Calculated properties

We ran hybrid DFT (HSE06) on the (100) facet of Zn2Pd5Si [Pbam, #55] (thickness t = 10.7 Å) and found that its work function is 4.4 eV.

When the (100) facet of NiTiGeSi [Pmn21, #31] (thickness t = 7.7 Å) is calculated with SevenNet-0 (machine-learned potential), the surface energy γ is 0.9 J m⁻².

We ran N12 on stannite Cu2HgGeTe4 [I-42m] and found that its calculated energy gap between occupied and unoccupied states is 0.000 eV.

We ran DFT (r2SCAN) on a v_{Pb}[0] center (site 3 of 8) in Pb8S3Se3Te2 [Pm, #6] (32 atoms per supercell) (remark: doubtful: the cells may differ in a second way, such as a distortion that only some of them made, so their differences needn't come from the stated change) and found that its mean outward displacement of first-shell atoms from the defect site is 0.056 Å and its maximum atomic displacement in the host lattice is 0.243 Å.

We ran rev-vdW-DF2 on WMoO4F4 [C2/m, #12] (remark: doubtful) and found that its m_h* (harmonic average over directions) is 1.780 mₑ.

We ran hybrid DFT (HSE06) on a neutral H interstitial in W3Ge [Pm-3n] (32-atom cell) and found that its electronic DOS in a window of about ±0.4 eV centered on the Fermi energy is 0.370 states/eV per atom.

When a (101) film of ZrCo2Ni4 (about 11 Å thick (on the ordered crystal's own axes), with Au for the outermost Ni) is calculated with DFT (PBEsol), the work function is 5.1 eV.

When Au5Hf [C2/m, #12] is calculated with MACE-MPA-0 (machine-learned potential), the mean atomic volume is 18 Å³ per atom.

We ran r2SCAN+rVV10 on a Zn_{Cu} center (next to 8 Al and 2 Ru) in Al8Cu2IrRu [P422, #89] (on 1 of 8 sublattice sites) and found that its substitutional energy is 0.4 eV.

When the (11-20) facet of Sn3P4 [R-3m, #166] (thickness t = 8.2 Å) is calculated with hybrid DFT (HSE06), the E_vac − E_CBM is 4.6 eV.

We ran r2SCAN+D3(BJ)-ATM on a Ca_{Ru}[0] center in Ru2CaO6 [P-31m, #162] (27-atom supercell, referenced to the pure elements) (remark: doubtful: the cells may be in different spin or electronic states, so their differences needn't come from the stated change) and found that its defect formation energy is -3.6 eV.

In the lab, Cu2CdSiS4 (Pmn21) shows a = 7.609, b = 6.481, c = 6.249 Å (single crystal, 296 K, single-crystal XRD, on the paper's own axes). When Cu2CdSiS4 [Pmn21] is calculated with DFT (PBEsol), the lattice parameter a is 7.542 Å, the cell length b is 6.390 Å and the lattice parameter c is 6.192 Å.